First-principles data

When a neutral C interstitial in MgAl3B8 [Pmmm] (48-atom cell, from the pure elements) is calculated with PBE (remark: doubtful: it includes the strain energy of another functional's geometry), the E$_{form}$ is 3.5 eV. When HfZr$_2$Ti$_3$NiAl$_2$ [Amm2, #38] is calculated with PBEsol, the mean atomic volume is 18 Å3/atom. We ran r2SCAN on $\mathrm{Ga_{Si}}$ in HfSiC$_2$ [P6$_3$mc, #186] ((0001) biaxial strain ε$_∥$ = +0.8% (ordered-cell indexing), 1 of 8 sublattice sites) and found that its theoretical largest gap near E$_F$ is 1.375 eV and its theoretical E$_{LUMO}$ − E$_{HOMO}$ is 0.000 eV. We ran BLYP on TiV$_3$O$_8$ [C2/m, #12] and found that its net spin moment is 0.2 μ_B/atom. In experiments on CuInS2 (I-42d), the formation enthalpy is -221.7 kJ/mol. When copper indium sulfide (CuInS$_2$) [Ama2, #40] is calculated with PBEsol, the E$_f$ is -0.5 eV per atom. When a neutral Si vacancy in Mo2SiGe3 [Pmc21] (24-atom cell, from the pure elements) is calculated with PET-MAD-S 1.6 (machine-learned potential), the E$_{form}$ is 2.2 eV. When InGaAl4P4As2 [C2] is calculated with PBEsol, the static dielectric constant κ is 12. We ran PBE+D3(BJ) on $\mathrm{Ga_{Sn}}$ in SnPtS$_2$Se$_2$ [P3m1, #156] (1 out of 4) (remark: doubtful) and found that its total spin magnetic moment of the cell is 0.440 Bohr magnetons and its largest on-site spin moment is 0.033 Bohr magnetons. We ran SevenNet-l3i5 (machine-learned potential) on $\mathrm{Mn_{W}}$ (next to 8 W) in W$_4$Mo [C2/m, #12] (1 out of 28) and found that its substitution energy E$_{sub}$ is 0.6 eV. When CoNiSi$_4$(101) [P4/mmm, #123] (6.2 Å thick layer) is calculated with PBE, the work function Φ is 5.0 eV. When MgCdSSe(11$\bar{2}$0) [P3m1, #156] (6.2 Å thick layer) is calculated with PBE0@PBE, the IP is 7.0 eV. We ran r2SCAN on AgAl(11$\bar{2}$0) [P$\bar{6}$m2, #187] (8.8 Å thick layer) and found that its work function Φ is 4.1 eV. We ran PBE+D3 on GeSn$_3$O$_8$ [P2/m, #10] and found that its E$_f$ is -1.5 eV per atom. When MgAg$_2$ [Fd$\bar{3}$m, #227] is calculated with WC, the mean atomic volume is 19 Å3/atom. When the (010) surface of CoPt2Ni2 [Imm2] (7.2 Å film) is calculated with PW91 (remark: doubtful: it includes the strain energy of another functional's geometry), the surface energy γ is 1.9 J m-2. We ran LAK on a neutral Mg vacancy (next to 10 Mg and 2 Sn) in Mg6SnAs [Amm2] (32-atom cell, from the pure elements) (remark: doubtful: it includes the strain energy of another functional's geometry) and found that its E$_{form}$ is 0.3 eV. When YSc$_2$Al$_3$N$_6$ [P2/m, #10] is calculated with PET-MAD-S 1.6+D3(BJ) (machine-learned potential), the bulk modulus K is 182 GPa. We ran PBE on zircon-type lutetium orthovanadate(110) (5.0 Å thick layer) and found that its surface energy γ is 0.7 J m-2. In experiments on Ta3N5 (orthorhombic, Cmcm), the ionisation energy is 6.2 eV (nanostructure, UPS). We ran PBEsol on the (001) facet of tantalum(V) nitride (Ta$_3$N$_5$) [Cmcm, #63] (15.4 Å thick layer) and found that its IP is 4.8 eV. In experiments on Ba2PdO3 (Immm), the volume is 17.39 Å³/atom (diffraction). We ran PET-MAD-S 1.6 (machine-learned potential) on Ba$_2$PdO$_3$ [Immm, #71] and found that its mean atomic volume is 17 Å3/atom. As measured, bulk SnS2 (P-3m1) has a smallest direct gap of 2.88 eV (optical measurement). When an isolated sheet of 4H-tin disulfide [P6$_3$mc, #186] (layer count 2) is calculated with HSEsol, the theoretical lowest direct band-gap energy E$_{dir}$ is 2.440 eV. When Ga$_3$AlN$_2$P$_2$ [P3m1, #156] is calculated with PBEsol, the bulk modulus K is 115 GPa. When an isolated sheet of Zn$_2$PBr [P3m1, #156] (1L nanosheet) is calculated with PBE+D3(BJ) (remark: doubtful), the CBM depth below vacuum is 3.9 eV. We ran PBE on a film with its surfaces parallel to the (100) planes of TaZrN (roughly 8 Å in thickness, outermost Zr sites occupied by Al) and found that its work function Φ is 4.3 eV.